Simulation summary

| Crystal | Symmetry | System | measured | Method | Remark | Result |
|---|---|---|---|---|---|---|
| copper germanide | P-6m2 | -0.75% biaxial strain in the (0001) plane | - | PBE | - | V/N 13 Å³ per atom |
| tin(II) bromide | P-3m1 | - | - | rev-vdW-DF2 | - | V/N 34 Å³ per atom |
| TaSiC$_{2}$ | P3m1 | +4.5% biaxial strain in the (0001) plane | - | MACE-MPA-0 (machine-learned potential) | - | V/N 13 Å³ per atom |
| nickel selenide | F-43m | - | - | PET-OMat-S (machine-learned potential) | - | polycrystalline longitudinal sound velocity 3.944 km s⁻¹; transverse elastic wave velocity in the polycrystal 1.016 km s⁻¹; elastic Debye temperature θ$_{D}$ 129.8 K |
| Hf$_{4}$CrN$_{5}$ | I4/m | -2% biaxial strain in the (001) plane | - | MS2 | doubtful: the cells may be in different spin or electronic states, so their differences needn't come from the stated change | electronic density of states near the Fermi level (within about 0.2 eV) 0.334 states/eV per atom; spin polarization ratio near the Fermi energy 6.80 %; maximum atom-resolved spin moment 2.393 μ_B |
| calcium titanate | Amm2 | - | CaTiO3 (Pnma): band gap 3.5 eV (powder) | WC | - | calculated band gap 2.3 eV |
| Mn$_{2}$FeTe$_{3}$ | R32 | -2.25% biaxial strain in the (0001) plane, other dimensions held | - | PBE | doubtful | ΔE vs. the undeformed cell 8.271 meV per atom |
| indium monotelluride | P6$_{3}$/mmc | - | InTe (I4/mcm): bulk modulus 28.7 GPa (high-pressure diffraction) | PBE+D3(BJ) | - | bulk modulus B 45 GPa |